Computed values

Formula & Symmetry & Case & measured & Functional & Remark & Result \\
\hline
Ga8As7P & P3m1, trigonal & - & - & GGA-PBEsol & - & computed smallest direct gap 0.533 eV \\
Ru3Co & P-6m2 & -1% biaxial strain in the (0001) plane & - & DFT-LDA & - & density of states within about 0.2 eV of the Fermi energy 1.192 states/eV per atom; mean magnitude of the group velocity on the Fermi surface 3.690 10⁵ m/s \\
Al2Ni2CoTi & P3m1, trigonal & +3% biaxial strain in the (0001) plane, other dimensions held & - & WC & - & computed Eg 0.0 eV \\
ZnMgO2 & R-3m, rhombohedral & - & - & r²SCAN+D4 & - & energy per atom referenced to the C2/m structure 2.52 meV/atom \\
InScAl2N4 & I-4m2, tetragonal & - & - & GGA-PBEsol & doubtful & directional harmonic mean hole mass ⟨1/mh*⟩⁻¹ 0.584 mₑ \\
PdPtGeSi & Pm & -2.4% uniaxial strain along [001] & - & r²SCAN+rVV10 & - & density of states within about 0.4 eV of the Fermi energy 0.253 states/eV per atom \\
Pb4SSeTe2 & R3m, rhombohedral & +1% biaxial strain in the (0001) plane & - & HSE & doubtful: the step to a band edge, which was taken from another method's bands, may not hold here & computed smallest direct gap 0.810 eV \\
SnIn2Li & Fm-3m, cubic & - & - & r²SCAN & doubtful: the cell is unstable against strain in DFT & elastic stiffness coefficient c11 20.18 GPa; elastic stiffness coefficient c12 45.91 GPa; elastic stiffness coefficient c44 -3.12 GPa \\
Bi4SSe5 & - & two-dimensional crystal & - & GGA-PBEsol & doubtful & electron affinity χ 5.1 eV \\
Ge3C & P63mc, hexagonal & - & - & GFN1-xTB (tight binding) & - & compression modulus 93 GPa \\
rutile TiO2 & P42/mnm & -2.4% biaxial strain in the (100) plane & unstrained TiO2 (P42/mnm): volume 10.39 Å³/atom (300 K, diffraction) & Buckingham (force field) & - & volume per atom 10 Å^3/atom \\
In5P4As & R3m, rhombohedral & +2.25% shear strain between [0001] and [1-100] & - & LAK & - & average electron effective mass 0.08 mₑ \\
AlGa2P3 & Cc, monoclinic & - & - & HSE06@PBE & - & computed Eg 2.3 eV \\
lonsdaleite Si & - & +1.2% uniaxial strain along [1-100] & unstrained Si (Fd-3m): smallest direct gap 3.4 eV (298 K, at Γ) & HSE06@PBE & - & computed smallest direct gap 1.519 eV \\
Si2C & P3m1, trigonal & at 6 GPa & - & GGA-PBEsol & - & volume per atom 12 Å^3/atom \\
Zn2SSe & R-3m, rhombohedral & - & - & GGA-PBEsol & - & D_calc 5.883 g/cc; ⟨dNN⟩ 2.553 Å; a 3.628 Å; lattice constant c 17.96 Å; average distance from the Zn site to its 6 nearest neighbors 2.575 Å \\